DFT results

Q: What does r²SCAN give for ScIn3Ga4N8 (Pm)?
A: The calculated largest gap near E_F is 1.065 eV and the calculated highest occupied to lowest unoccupied eigenvalue gap is 1.065 eV.

Task: estimate the r²SCAN result for a neutral Sr-site vacancy in SrAuO2 (C2/m, monoclinic) (periodic cell with 24 atoms).
Answer: calculated largest gap near E_F 1.968 eV and calculated highest occupied to lowest unoccupied eigenvalue gap 0.000 eV

Task: estimate the LDA result for Ca2LaFeO6 (R-3) (remark: not the ground state).
Answer: calculated largest gap near E_F 0.576 eV and calculated highest occupied to lowest unoccupied eigenvalue gap 0.576 eV

As measured, undoped SiC (21R, R3m) has a band gap of 2.86 eV (exciton energy gap, at 4.2 or 6 K).
Task: estimate the HSE06 result for Sb on the Si site (site 2 of 7) in 21R-carborundum (R3m, rhombohedral) (Sb doping level: 14.3%).
Answer: calculated largest gap near E_F 1.415 eV and calculated highest occupied to lowest unoccupied eigenvalue gap 0.000 eV

When undoped Al2SiO5 (andalusite, Pnnm) is measured, the band gap is 9.2 eV (300 K, normal-incidence specular reflectance).
Task: estimate the PBEsol result for Li on the Si site in andalusite (Al2SiO5) (substituted fraction x = 1/4).
Answer: calculated largest gap near E_F 4.391 eV and calculated highest occupied to lowest unoccupied eigenvalue gap 0.274 eV

As measured, unstrained BaS (NaCl structure, Fm-3m) has a band gap of 3.81 eV (2 K, indirect, X-Gamma).
Q: What does HSE06 give for BaS (R-3m) (under +0.8% of biaxial strain in the (111) plane)?
A: The calculated largest gap near E_F is 3.075 eV and the calculated highest occupied to lowest unoccupied eigenvalue gap is 3.075 eV.

Experiment gives Ag3AsO4 (P-43n) an optical gap of 1.55 eV (from a Tauc plot for direct transitions, at an unstated temperature, by diffuse reflectance, on a powder).
Task: estimate the TASK result for Au on the Ag site in trisilver arsenate (Ag3AsO4) (R3c, rhombohedral) (substituted fraction x = 1/12).
Answer: calculated largest gap near E_F 1.025 eV and calculated highest occupied to lowest unoccupied eigenvalue gap 1.025 eV

Q: What does PBE0 give for B on the Si site in Rb2SiS3 (C2/m, monoclinic) (substituted fraction x = 1/6)?
A: The calculated largest gap near E_F is 2.688 eV, the calculated highest occupied to lowest unoccupied eigenvalue gap is 2.688 eV, the total spin moment per cell is 1 Bohr magnetons and the maximum local spin moment is 0.305 Bohr magnetons.

Q: What does r²SCAN give for a neutral Zn-site vacancy in CsAuZnSe2 (C2/m, monoclinic) (periodic cell with 30 atoms) (remark: doubtful: the moment doesn't fit the electron count, so bands are partly filled on this k-mesh)?
A: The calculated largest gap near E_F is 2.184 eV and the calculated highest occupied to lowest unoccupied eigenvalue gap is 0.000 eV.

Q: What does PBEsol give for a neutral Pt-on-Si antisite defect in Ti5Pt5Ge3Si2 (Imm2, orthorhombic) (periodic cell with 30 atoms) (remark: doubtful: the moment doesn't fit the electron count, so bands are partly filled on this k-mesh)?
A: The calculated largest gap near E_F is 0.525 eV and the calculated highest occupied to lowest unoccupied eigenvalue gap is 0.000 eV.

Task: estimate the HSE06 result for Al on the Ni site in trirutile-type nickel tantalate (substituted fraction x = 1/4).
Answer: calculated largest gap near E_F 3.438 eV, calculated highest occupied to lowest unoccupied eigenvalue gap 0.000 eV, total spin moment per cell 5 Bohr magnetons and maximum local spin moment 1.742 Bohr magnetons

Task: estimate the LDA result for a neutral O vacancy (next to 1 Al, 2 Ga and 1 Mg) in Mg2Ga3AlO8 (C2/m) (28-atom cell).
Answer: calculated largest gap near E_F 1.661 eV and calculated highest occupied to lowest unoccupied eigenvalue gap 1.661 eV

In experiments on Cs3SnPSe7 (P-1), the band gap is 2.09 eV (triclinic).
Q: What does HSE06 give for Cs3SnPSe7 (P-1, triclinic)?
A: The calculated largest gap near E_F is 2.385 eV and the calculated highest occupied to lowest unoccupied eigenvalue gap is 2.385 eV.

Q: What does HSE06 give for Ga2AlSb3 (P31m)?
A: The calculated largest gap near E_F is 0.780 eV and the calculated highest occupied to lowest unoccupied eigenvalue gap is 0.780 eV.

Task: estimate the HSE06 result for Ag on the Ca site (site 1 of 3) in monocalcium silicate-walstromite (substituted fraction x = 1/6).
Answer: calculated largest gap near E_F 3.396 eV, calculated highest occupied to lowest unoccupied eigenvalue gap 2.182 eV, total spin moment per cell 1 Bohr magnetons and maximum local spin moment 0.580 Bohr magnetons

Task: estimate the PBEsol result for Cl substituting for O (site 1 of 2) in ScGe2TaO8 (I-4m2) (1 in 32).
Answer: calculated largest gap near E_F 1.983 eV and calculated highest occupied to lowest unoccupied eigenvalue gap 0.424 eV